PX-phase PbTiO3, -2.4% uniaxial strain along [001]
functional: r2SCAN
mean atomic volume: 14.7 Å3/atom
expt.: unstrained PbTiO3 (I4/m): volume = 14.65 Å³/atom (293 K, diffraction)